Formula  Symmetry  System  experimental value  Functional  Remark  Result
RbScTe$_{2}$  R-3m  uniaxial strain ε = +1% along [1-100]  -  r²SCAN  -  V/N 34.5 A^3/atom
PdTe2  P-3m1  +2% uniaxial strain along [11-20]  -  GGA-PBEsol  without LO-TO splitting  top zone-centre optical mode 183 cm-1
BaMg$_{2}$AgZn  I4mm  -  -  AM05  -  V/N 25.6 A^3/atom
AlNbO4  F-43m  -  -  HSE  -  lowest ω$_{opt}$(Γ) (< 0 if imaginary) 56.01 cm-1
Ba$_{3}$Fe$_{2}$PbSe$_{9}$  P-3m1  -  -  PBEsol+SOC  -  net spin moment 0.39 μ_B/atom
Ba$_{2}$PtAu  Amm2  -  -  N12  -  V/N 31.1 A^3/atom
B$_{7}$P$_{2}$As$_{3}$Sb$_{2}$  R3m  (11-20) plane strained biaxially by +3.6%  -  r²SCAN  -  strain along the (11-20) plane normal -0.818 %
Zr$_{3}$AlC  Pm-3m  -  -  HISS  -  V/N 18.2 A^3/atom
Ag$_{4}$Al$_{3}$  Immm  (001) plane strained biaxially by -2%  -  PET-MAD-S 1.6 (machine-learned potential)  -  E(ε) − E(0) 4.395 meV atom⁻¹; average in-plane stress (tensile positive) -2.133 GPa
Ca3W2N6  I4/mmm  -2.4% biaxial strain in the (001) plane  -  GGA-PBEsol  -  lowest ω$_{opt}$(Γ) (< 0 if imaginary) 73.56 cm-1
CaSiP2  I-42d  -  -  GGA-PBEsol  doubtful  average ε$_{∞}$ 10.44; long-wavelength refractive index n$_{∞}$ averaged over polarisation directions 3.232
CdPt$_{5}$As  P4/mmm  in the CdPt$_{5}$P lattice  -  GGA-PBEsol  -  calculated energy band gap 0.00 eV
GaAl$_{2}$As$_{2}$Sb  Imm2  -  -  GGA-PBEsol  doubtful  static ε$_{r}$ 13.8
TaMo$_{4}$  I4/m  -  -  GGA-PBEsol  -  V/N 15.7 A^3/atom
1T-palladium diselenide  P-3m1  uniaxial strain ε = +1% along [0001]  unstrained PdSe2 (orthorhombic puckered pentagonal layered, Pbca): highest zone-centre phonon 271.5 cm⁻¹ (300 K, Raman)  DFT-LDA  without LO-TO splitting  top zone-centre optical mode 232 cm-1
Y$_{4}$Ru$_{3}$In  P4/mmm  -  -  r²SCAN  -  ρ(300 K) 14.9 μΩ·cm
Ta$_{2}$Pd  I4/mcm  -  -  MS-PBEl  -  V/N 17.1 A^3/atom
RbAgSnCl$_{6}$  P312  -  -  GGA-PBEsol  -  conduction-band effective mass 0.96 m_0
ordered Mg$_{0.4}$Cd$_{0.6}$S  R3m  (0001) plane strained biaxially by +0.75%  -  MN15  -  calculated energy band gap 4.01 eV
MgGa$_{2}$Te$_{4}$  P-42m  -  -  SOGGA  -  lowest ω$_{opt}$(Γ) (< 0 if imaginary) 46.39 cm-1
PdCu$_{3}$  I4/mmm  -  -  r2SCAN+rVV10  -  average DOS within approximately ±0.2 eV of the Fermi level 0.313 states/eV per atom; avg. Fermi velocity v$_{F}$ 8.350 10⁵ m/s
LiCuGa$_{2}$Se$_{4}$  I-4  uniaxial strain ε = -0.75% along [110]  -  HSE  -  calculated direct band gap 2.131 eV
TiWMoSi$_{6}$  Fmm2  -  -  HSE  -  V/N 13.5 A^3/atom
silver indium ditelluride  I-42m  biaxially strained by +1% in the (110) plane, cell otherwise fixed  unstrained AgInTe2 (I-42d): highest zone-centre phonon 168 cm⁻¹ (far-infrared reflectivity)  GGA-PBEsol  without LO-TO splitting  top zone-centre optical mode 211 cm-1